[r2SCAN meta-GGA] trigonal Li2P2PbSr [P-3m1, trigonal] (remark: doubtful: two programs disagree under PBEsol): mean electron effective mass = 0.21 electron masses
[r2SCAN meta-GGA] tetragonal PbSb4SnZn2 [I-4, tetragonal], at 1.5 GPa: volume = 31.3 Å³ per atom
[r2SCAN meta-GGA] monoclinic As2CsH4Rb [Pm, monoclinic]: formation energy = -0.31 eV per atom
[HISS] tetragonal AlAuTe4Zn2 [I-42m, tetragonal]: volume = 29.1 Å³ per atom
[r2SCAN meta-GGA] orthorhombic GePtS2Se2 [Imm2, orthorhombic] (remark: without LO-TO splitting): highest zone-center phonon frequency = 339 cm⁻¹
[PBEsol+DMFT] YMn2Cu [R3m]: calculated band gap = 0.00 eV
[PBEsol+DMFT] NbTa3 [Immm], at 8 GPa: calculated band gap = 0.00 eV
[SevenNet-l3i5 (machine-learned potential)] orthorhombic Cl4CsPdRb [Pmmm, orthorhombic]: volume = 36.9 Å³ per atom
[GGA-PBEsol] monoclinic Cd5S3SeTe2Zn [Cm, monoclinic], (010) in-plane biaxial strain of -3%: energy relative to the unstrained cell = 11.19 meV/atom, mean in-plane stress, positive in tension = -2.082 GPa
[rMS-RPBEl] triclinic MgSSeTeZn2 [P1, triclinic]: mean electron effective mass = 0.17 electron masses
[r2SCAN meta-GGA] rhombohedral KO2Rh [R-3m, rhombohedral]: calculated band gap = 1.75 eV
[GGA-PBEsol] monoclinic Al2Li2S3Se [C2, monoclinic]: lowest optical phonon at the zone centre (negative if imaginary) = 100.1 cm⁻¹
[MACE-MPA-0+D3(BJ) (machine-learned potential)] wolframite-type zinc tungsten oxide, under uniaxial strain of -2% in the [010] direction (remark: without LO-TO splitting): highest zone-center phonon frequency = 858 cm⁻¹ [experiment: unstrained ZnWO4 (wolframite, monoclinic, P2/c): highest zone-centre phonon = 908 cm⁻¹ (powder, 300 K, Raman scattering)]
[N12] rock-salt PbSe [Fm-3m], -3.6% uniaxial strain along [111], other dimensions held (remark: without LO-TO splitting): highest zone-center phonon frequency = 52 cm⁻¹ [experiment: unstrained PbSe (NaCl type, Fm-3m): zone-centre TO phonon = 44 cm⁻¹ (77 K)]
[mBJ] CsAlC2O6 [R-3] (remark: doubtful): mean electron effective mass = 1.98 electron masses
[r2SCAN meta-GGA] SrMgAuSi2 [F222]: volume = 20.5 Å³ per atom
[HSE06+BSE] trigonal Al2N3Sc [P3m1, trigonal], at 16 GPa: binding energy of the lowest direct exciton = 0.481 eV, energy of the lowest bright exciton = 3.891 eV, refractive index at 589 nm with excitons = 2.449
[AFQMC] rhombohedral BiRbSTe [R3m, rhombohedral]: cohesive energy = 2.996 eV/atom
[r2SCAN meta-GGA] trigonal GaO6SbTe [P312, trigonal]: lowest optical phonon at the zone centre (negative if imaginary) = 39.93 cm⁻¹
[r2SCAN meta-GGA] cubic CuGaSn [F-43m, cubic]: formation energy = 0.01 eV per atom
[GGA-PBEsol] SrGe3Si [I4mm]: volume = 21.3 Å³ per atom
[HSE06 hybrid DFT] monoclinic As2Cs2Ga2O [C2/m, monoclinic]: mean distance from As to its 3 nearest neighbours = 2.537 Å
[r2SCAN+D4] tetragonal CuMg4Zn [I422, tetragonal] (remark: doubtful): density of states within about 0.2 eV of the Fermi level = 0.285 states/eV per atom
[GGA-PBEsol] monoclinic Cd2SeSn2Te3 [Pm, monoclinic]: calculated band gap = 0.35 eV
[PET-OMat-S (machine-learned potential)] tetragonal CuGeS4Sc [I-4, tetragonal]: elastic constant C44 = 21.99 GPa, Poisson's ratio (Hill average) = 0.345, longitudinal speed of sound in a polycrystal = 4.161 km/s, transverse speed of sound in a polycrystal = 2.024 km/s, elastic Debye temperature = 237.5 K
[MS1] cubic IrV [Pm-3m, cubic]: net magnetic moment = 0.84 μB per atom
[PET-OMAD-S (machine-learned potential)] hexagonal Ba3Si5 [P-62m, hexagonal]: elastic constant C44 = 32.52 GPa, Poisson's ratio (Hill average) = 0.212, longitudinal speed of sound in a polycrystal = 4.432 km/s, transverse speed of sound in a polycrystal = 2.680 km/s, elastic Debye temperature = 291.9 K
[SevenNet-0 (machine-learned potential)] Zn4SnSiO8 [I-4]: bulk modulus = 111 GPa
[PBEsol+D3(BJ)] monoclinic Be2BiP3Sn2 [C2, monoclinic] (remark: doubtful: it includes the strain energy of another functional's geometry): formation energy = -0.06 eV per atom
[GGA-PBEsol] RuNi2Si3 [P4/mmm], on the lattice of RuNi2Ga3: calculated band gap = 0.00 eV
[HSEsol] trigonal dititanium carbide [P-3m1, trigonal]: density of states within about 0.2 eV of the Fermi level = 0.451 states/eV per atom, mean Fermi velocity = 3.911 10⁵ m/s
[PBEsol+DMFT] BeNbOsGa [F-43m]: largest lasting moment of a d shell in the paramagnet = 0.036 μB, largest instantaneous moment of a d shell = 1.678 μB